Calculated properties

When BaNa$_2$S$_3$SeSi (P1) is calculated with r2SCAN meta-GGA, the calculated energy gap is 3.18 eV.
We ran HSE06 hybrid DFT on Br$_5$Ca$_4$Sb (C2/m) (+3% [010] uniaxial strain, lateral dimensions fixed) and found that its m$_e$* is 0.50 m₀.
We ran DFT (PBEsol) on 4H-CGe and found that its lowest Γ-point phonon frequency excluding acoustic modes (imaginary reported as negative) is 117.1 cm^-1, its orientationally averaged electronic relative permittivity ε$_r$,∞ is 8.014, its n$_∞$ (orientational average) is 2.831 and its double refraction (n$_e$ − n$_o$) is 0.041.
When Co2ZrSi2 (I4/mmm) (+3% biaxial strain in the (100) plane, other dimensions held) is calculated with r2SCAN meta-GGA, the density of electronic states g(E) within roughly 0.2 eV on either side of the Fermi level is 0.481 states/eV per atom and the average of the two in-plane principal stresses (tension taken as positive) is 12.16 GPa.
We ran DFT (PBEsol) on Ru2Co3Pd2 (C2/m) and found that its volume per atom is 12.5 A^3/atom.
When intermetallic La$_2$Pd$_2$Au$_3$ (C2/m) (+0.75% biaxial strain parallel to (010)) is calculated with vdW-DF-cx, the density of electronic states g(E) within roughly 0.2 eV on either side of the Fermi level is 0.444 states/eV per atom.
When XeF4 (I4/m) (at 4 GPa) is calculated with HSE06+D3, the calculated smallest direct gap is 5.075 eV.
When ordered HfBr$_{2.5}$Cl$_{0.5}$ (Amm2) is calculated with rVV10, the enthalpy of formation is -1.61 eV per atom.
When rubidium magnesium bismuth chloride (RbMgBiCl$_6$) (P312) (external pressure of 4.5 GPa) is calculated with AK13, the 50th-percentile optical transition energy is 11.30 eV.
We ran r2SCAN-L on intermetallic Ti$_4$W$_5$ (I4/mmm) (uniaxially strained by +3.6% along [100]) and found that its density of electronic states g(E) within roughly 0.2 eV on either side of the Fermi level is 1.216 states/eV per atom.
We ran DFT (PBEsol) on cobalt copper antimonide (CoCuSb$_3$) (P6$_3$mc) and found that its volume per atom is 19.7 A^3/atom.
When Ba2AuSe2Br (R-3m) is calculated with SCAN, the calculated energy gap is 2.48 eV.
When zirconium niobium indium carbide (ZrNbInC) (P$\bar{3}$m1) is calculated with DFT (PBEsol), the lowest Γ-point phonon frequency excluding acoustic modes (imaginary reported as negative) is 66.77 cm^-1.
We ran PBEsol+DMFT on intermetallic MnSnNi$_6$ (P4/mmm) and found that its calculated energy gap is 0.00 eV.
We ran DFT-LDA on scandium ruthenium arsenide (ScRu$_2$As$_2$) (I4/mmm) (using the ScRu$_2$P$_2$ cell parameters) and found that its density of electronic states g(E) within roughly 0.2 eV on either side of the Fermi level is 0.416 states/eV per atom.
When titanium iron cobalt antimonide (Ti$_2$FeCoSb$_2$) (R3m) is calculated with SevenNet-0 (machine-learned potential), the enthalpy of formation is -0.59 eV per atom.
When C$_4$H$_{12}$Si (Pnma) (external pressure of 6 GPa) is calculated with r2SCAN+D4, the calculated smallest direct gap is 7.073 eV.
We ran DFT-LDA on C$_3$H$_7$NO$_2$ (P$\bar{1}$) (external pressure of 2 GPa) (remark: doubtful) and found that its m$_h$* (harmonic average over directions) is 3.216 m₀.
When intermetallic Co$_5$CuAl$_6$ (Cmmm) is calculated with EAM (force field) (remark: without LO-TO splitting), the highest Γ-point phonon frequency is 333 cm^-1.
We ran r2SCAN meta-GGA on strontium manganese nickel arsenide (SrMnNiAs$_2$) (I$\bar{4}$m2) (remark: without LO-TO splitting) and found that its highest Γ-point phonon frequency is 262 cm^-1.
When niobium molybdenum carbide (NbMoC$_2$) (P$\bar{6}$2m) is calculated with DFT (PBEsol), the volume per atom is 10.7 A^3/atom.
When demicheleite-(Br) (BiBrS) (+1.2% biaxial strain parallel to (010)) is calculated with rev-vdW-DF2, the calculated smallest direct gap is 1.934 eV. In experiments on BiBrS (Pnma), the smallest direct gap is 2.03 eV (film, photothermal deflection spectroscopy).
We ran r2SCAN+SOC on Nb4MoIr3 (I4/mmm) (remark: doubtful: it includes the strain energy of another functional's geometry) and found that its enthalpy of formation is -0.33 eV per atom.
We ran DFT (PBEsol) on GeSiTa$_4$V$_6$ (P$\bar{3}$m1) and found that its enthalpy of formation is -0.33 eV per atom.
We ran DFT-LDA on FH$_5$SnTl$_2$ (I4mm) and found that its m$_e$* is 0.34 m₀.
We ran MS1 on cobalt gold gallium antimonide (Co$_2$Au$_2$GaSb) (P$\bar{6}$m2) (remark: doubtful: it includes the strain energy of another functional's geometry) and found that its enthalpy of formation is 0.13 eV per atom.
We ran mBEEF on sodium aluminum scandium telluride (Na$_2$AlScTe$_4$) (P2/m) and found that its enthalpy of formation is -1.01 eV per atom.
We ran B3PW91 on SiNH6F (R3m) and found that its strong optical absorption onset E$_{onset}$ at 10 μm⁻¹ is 8.581 eV, its reflectance (589 nm) is 4.012 %, its refractive index at a wavelength of 589 nm is 1.501, its k (589 nm) is 0.000, its refractive index at a wavelength of 193 nm is 1.651 and its k (193 nm) is 0.000.
We ran r2SCAN+D3(BJ) on C$_3$Si$_2$ (Imma) and found that its density of electronic states g(E) within roughly 0.2 eV on either side of the Fermi level is 0.208 states/eV per atom.
When CaSScSe (R3m) (using the CaYSeS cell parameters) is calculated with HSE06 hybrid DFT, the calculated energy gap is 0.00 eV.
We ran r2SCAN+rVV10 on manganese carbide (Mn$_4$C) (Pm$\bar{3}$m) and found that its enthalpy of formation is 0.03 eV per atom.
We ran DFT (PBEsol) on LuO$_6$SbSr$_2$ (C2/m) and found that its volume per atom is 13.7 A^3/atom.